formula; space group; case; method; remark; computed band gap [eV]; experiment
NiAlGe (nickel aluminum germanide); F-43m; at 8 GPa; LDA; -; 0.00; -
Pb3SSe2; C2/c; -; LDA; -; 0.00; -
ordered Mg0.5Cd0.25Zn0.25Se; P3m1; -; r2SCAN; -; 1.88; -
In5P3As2; Imm2; -; HSE06; -; 0.96; In5P3As2 (alloy, F-43m): band gap = 0.93 eV (film, 4 K, photoluminescence)
GaNbO4 (gallium niobium oxide); I-4; -1% axial strain in the [110] direction; GW (G₀W₀@HSE06); -; 7.56; -
WMoSi4; P4/mmm; -; HSE06; -; 0.00; -
intermetallic Ni3Cu; I4/mmm; -; r2SCAN+rVV10; -; 0.00; -
Cd2ZnSeSTe; C2; -; HSE06; -; 1.42; -
CaCuSb (calcium copper antimonide); P63/mmc; -; AM05; -; 0.00; -
Tl3AsSe3; R3m; at 1 GPa; PBEsol; doubtful: the gap is so narrow that the bands may be crossed or inverted; 0.11; Tl3AsSe3 (R3m) at ambient pressure: band gap = 1.3 eV
ordered GeS0.5Se1.5; Cm; ε_biax = -3.6% in the (001) plane; HSE06+D3(BJ); -; 1.65; -
intermetallic FePt5; Cmmm; -; r2SCAN+rVV10; -; 0.00; -